Compound	Space group	System	Method	Atomic volume [Å3/atom]	expt.
tetragonal Ge$_{3}$Si	P$\bar{4}$m2	at 8 GPa	PBEsol	20.3	-
triclinic Ga$_{2}$MgSeSTe$_{2}$	P1	-	MACE-MPA-0 (machine-learned potential)	29.1	-
monoclinic Ga$_{4}$P$_{3}$N	Cm	-	PBEsol	17.7	-
tetragonal Sn$_{2}$MgBeSb$_{4}$	I$\bar{4}$2m	-	r2SCAN	31.2	-
Sr2CuO3	Immm	-2% uniaxial strain along [001]	HISS	14.2	unstrained Sr2CuO3 (Immm): volume = 14.54 Å³/atom (diffraction)
tetragonal K$_{4}$H$_{3}$F	I4/mmm	at 6 GPa	PBEsol	16.9	-
rhombohedral CuAgBa$_{2}$	R3m	-3% biaxial strain in the (11-20) plane	HISS	38.9	-
rhombohedral Al$_{4}$PAs$_{2}$Sb	R3m	-	PBEsol	23.7	-
orthorhombic Cu$_{2}$Sn$_{3}$Al	Fmm2	-1.2% uniaxial strain along [010]	PBEsol	18.7	-
orthorhombic NbTaGe	Fmmm	-	r²SCAN+SOC	16.9	-
Ta2C	R-3m	-	mBEEF	13.6	Ta2C (P-3m1): volume = 13.77 Å³/atom (293 K, diffraction)
tetragonal Y$_{8}$Si$_{5}$C	I$\bar{4}$	-	PBEsol	22.4	-